* Hf5Ge3 (space group #193), at 4 GPa: r²SCAN lattice parameter a 7.878 Å, unit-cell parameter c 5.468 Å, ρ 12.55 g cm⁻³, average nearest-neighbor distance ⟨dNN⟩ 2.706 Å, minimum first-shell coordination distance d_min of Ge 2.697 Å, d_max from Ge to its first coordination shell 3.239 Å; vs expt.: Hf5Ge3 (P63/mcm) at ambient pressure: a = 7.938, c = 5.549 Å
* HfPd4Zn (space group #216): HSE (remark: doubtful: it includes the strain energy of another functional's geometry) ΔEf -0.49 eV atom⁻¹
* stannite-type Cu2HgSiTe4, +2% uniaxial strain along [100]: r2SCAN50 calculated min. direct gap 2.891 eV
* Ir3CuZn4 (space group #63): DFT-LDA (remark: doubtful: it includes the strain energy of another functional's geometry) E − E(I4/mmm ordering) -9.706 meV atom⁻¹
* Y4PSe2S (space group #10): GGA-PBEsol atomic volume 22.2 Å3/atom
* MnF3 (space group #221), spins alternating (110) planes: OFR2 calculated band-gap energy 0.00 eV
* AlB2-type MnB2: SCAN (remark: not the ground state) magnetization M 0.92 Bohr magnetons per atom; vs expt.: saturation moment per atom 0.0633 μB (AlB2 type)
* Co3Pd4Ni (space group Pmm2): HSE12s average DOS within approximately ±0.2 eV of the Fermi level 0.332 states/eV per atom, spin polarisation near the Fermi level -38.23 %, maximum atom-resolved spin moment 2.657 Bohr magnetons
* RuIr (space group P-3m1): WC calculated band-gap energy 0.00 eV
* RbCaLuF6 (space group #174): GGA-PBEsol Hill-averaged shear modulus GH 35.88 GPa, VRH Young's modulus 93.50 GPa, Voigt-Reuss-Hill Poisson ratio ν_VRH 0.303, longitudinal wave velocity of the polycrystalline aggregate 4.719 km s⁻¹, transverse elastic wave velocity in the polycrystal 2.508 km s⁻¹
* MgAl2SnO6 (space group #164), at 1.5 GPa: SCAN+rVV10 median optical transition energy E_med 10.44 eV
* WCrNi (space group #74): PBEsol+DMFT largest local d moment surviving at long times in the paramagnet 0.310 Bohr magnetons, max. instantaneous d moment 1.977 Bohr magnetons, m*/m_band 1.294
* MnNi10 (space group #12), +1.2% uniaxial strain along [010]: GGA-PBEsol magnetization M 0.83 Bohr magnetons per atom
* Sc5SiTe4 (space group #87), +1.5% biaxial strain in the (001) plane: r2SCAN+D3(BJ)-ATM+SOC average DOS within approximately ±0.2 eV of the Fermi level 0.603 states/eV per atom
* ZnWN2 (space group P63/mmc): TASK electron effective mass m* 0.47 mₑ
* YInMn2O7 (space group #74): r2SCAN+rVV10 electron effective mass m* 1.37 mₑ
* CsRbBr2F4 (space group R-3m): HSE calculated band-gap energy 5.03 eV
* Nb3Pd4Si4 (space group #71): HSE average DOS within approximately ±0.4 eV of the Fermi level 0.393 states/eV per atom
* CrBrI2 (space group Amm2): r2SCAN+rVV10 (remark: not the ground state; doubtful) electron effective mass m* 0.76 mₑ
* ordered Pd4Te0.5S0.5 (space group #81), +3% shear strain between [110] and [001]: r2SCAN+SOC average DOS within approximately ±0.2 eV of the Fermi level 0.460 states/eV per atom
* Fe6Al2O (space group Fm-3m), spins 120° order: AM05 magnetization M 0.00 Bohr magnetons per atom
* GeSbF5 (space group #1): DFT-LDA calculated min. direct gap 4.241 eV
* AgZrP2 (space group #129): r²SCAN ΔEf -0.68 eV atom⁻¹
* Sr8RuPtO12 (space group R-3): r²SCAN harmonic average of the effective mass of holes over crystal directions 2.543 mₑ, maximum atom-resolved spin moment 1.492 Bohr magnetons
* Ru6CoAu (space group #200): DFT-LDA average DOS within approximately ±0.2 eV of the Fermi level 1.568 states/eV per atom, maximum atom-resolved spin moment 0.000 Bohr magnetons
* B6PN3Sb2 (space group #156): GAM lowest zone-center optical phonon frequency (negative if imaginary) 40.80 cm⁻¹
* LaOsAl4 (space group #51), -1.2% biaxial strain in the (010) plane: BEEF-vdW atomic volume 19.2 Å3/atom
* V2Co (space group I4/mcm), on the lattice of Nb2Co: r²SCAN average nearest-neighbor distance ⟨dNN⟩ 2.564 Å, mean bond length between the V site and its 15 nearest neighbours 2.974 Å
* WZn7 (space group #225): HSE atomic volume 14.7 Å3/atom
* Mn3Sn (space group #223), on the lattice of V3Sn: r2SCAN+rVV10 average DOS within approximately ±0.2 eV of the Fermi level 0.545 states/eV per atom, spin polarisation near the Fermi level -34.17 %, maximum atom-resolved spin moment 3.593 Bohr magnetons; vs expt.: unstrained Mn3Sn (P63/mmc): ordered moment 2.54 μB (single crystal, for Mn, single-crystal neutron diffraction at 300 K)
* hexagonal close-packed V: GGA-PBEsol average DOS within approximately ±0.2 eV of the Fermi level 1.694 states/eV per atom, Fermi-surface average of vF 3.259 10⁵ m/s, total energy with respect to the body-centered cubic phase 263.9 meV atom⁻¹
* MgAl2GeN4 (space group #121): SG4 calculated min. direct gap 3.269 eV